DFT results

- rocksalt titanium carbide (space group Fm-3m, No. 225): LDA V/N 10 Å³ per atom [expt.: volume 10.13 Å³/atom (diffraction)]